tetragonal Na<sub>3</sub>AsS<sub>4</sub>(001) surface (P-42<sub>1</sub>c), 10.8 Å thin film | rev-vdW-DF2 | ionization potential 6.10 eV
Co2Si-type Ni<sub>2</sub>Ge(010) surface, 5.7 Å thin film | PET-OMat-S (machine-learned potential) | specific surface energy 1.56 J/m²
ordered Cd<sub>0.5</sub>Hg<sub>0.5</sub>S, slab model of the (11-20) surface, around 8 Å thick, {110} surface in the parent cubic setting, substitutional Te on the outermost S sites | PBE | conduction band minimum below the vacuum level 4.14 eV
hexagonal Sc<sub>3</sub>CuS<sub>3</sub>Se<sub>2</sub> (P-62m) | PBE | static k value 10.7
trigonal NbMoSSe<sub>3</sub> (P3m1), point defect P<sub>S</sub>, substituted fraction x = 1/4 | r2SCAN (remark: doubtful: it includes the strain energy of another functional's geometry) | energy of substitution 1.83 eV
tetragonal TiGeO<sub>4</sub> (P-42<sub>1</sub>m), neutral point defect V<sub>O</sub> (next to 2 Ge and 1 Ti), supercell size: 24 atoms, reference: pure elements | PBE | formation energy E<sub>f</sub> 3.93 eV
monoclinic HfSnO<sub>4</sub> (C2/m) | PBE | bulk elastic modulus 160 GPa
trigonal Co<sub>2</sub>Ni(0001) surface (P-3m1), 6.0 Å thin film | LDA | net spin moment 1.34 Bohr magnetons per atom
PdTaNbS6 (Cm), neutral Pd interstitial, 27-atom cell | PBE+D3(BJ) | largest host-atom relaxation distance 0.109 Å
tetragonal RbMoRuAs<sub>2</sub>(100) surface (I-4m2), 7.8 Å thin film | PBEsol | DOS near E<sub>F</sub> (about ±0.2 eV) 1.031 states/eV per atom
Cu2GaScO4 (P-3m1) | PBEsol | lattice parameter a 3.092 Å | c-axis lattice parameter 11.39 Å
C (Fd-3m), (110) surface, 5.0 Å film, hydrogen-capped | r2SCAN | conduction band minimum below the vacuum level 0.74 eV
Y, slab model of the (0001) surface, about 11 Å thick, with zirconium in place of the outermost yttrium | PBEsol | work function φ 3.99 eV
orthorhombic SnSi<sub>2</sub>Ge<sub>3</sub>(010) surface (Imm2), 12.1 Å slab, dangling bonds saturated with H | r2SCAN | calculated bandgap 0.83 eV
tetragonal Na<sub>2</sub>K<sub>2</sub>HCl<sub>3</sub> (I4/mmm) | PBEsol (remark: doubtful) | directional harmonic mean hole mass ⟨1/m<sub>h</sub>*⟩⁻¹ 3.506 mₑ
trigonal GaAl<sub>5</sub>P<sub>6</sub> (P3m1), neutral point defect V<sub>Al</sub> (site 3 of 5), simulation box of 36 atoms | PBE | largest local spin magnetic moment μ<sub>spin</sub> 0.190 μ_B
A15 Ti3Ir (Pm-3n), Hg substituting for Ir, 1 in 8 | PBEsol (remark: doubtful: it includes the strain energy of another functional's geometry) | energy of substitution 1.44 eV
Al8P7As (R3m), neutral Al vacancy (site 5 of 8), 48-atom cell, from the pure elements | MACE-MPA-0 (machine-learned potential) | formation energy E<sub>f</sub> 3.97 eV
hexagonal ordered In<sub>0.5</sub>Ga<sub>0.5</sub>S (P6<sub>3</sub>mc), 2D slab, 1-layer slab | LDA (remark: doubtful: it includes the strain energy of another functional's geometry) | E<sub>f</sub> -0.63 eV per atom
rhombohedral Cs<sub>2</sub>O(11-20) surface (R-3m), 8.5 Å thin film | PBE+D3(BJ) | calculated minimum direct band gap 0.657 eV; vs experiment: bulk Cs2O (R-3m): smallest direct gap = 2.2 eV (powder, 4.2 K, optical absorption)
orthorhombic CsO<sub>3</sub>Cl(100) surface (Pmn2<sub>1</sub>), 6.6 Å thin film | PBE | specific surface energy 0.12 J/m²
zinc-blende Si<sub>0.5</sub>Ge<sub>0.5</sub>(110) surface, 11.9 Å slab, dangling bonds saturated with H | PBE | ionization potential 4.51 eV
monoclinic Sn<sub>3</sub>Ge<sub>3</sub>SeS<sub>2</sub>Te<sub>3</sub> (Cm) | PET-OMAD-S (machine-learned potential) | E<sub>f</sub> -0.26 eV per atom
monoclinic HfSn<sub>4</sub>S<sub>10</sub> (C2/m) | PBE+D3(BJ) | mean atomic volume 22.4 Å^3/atom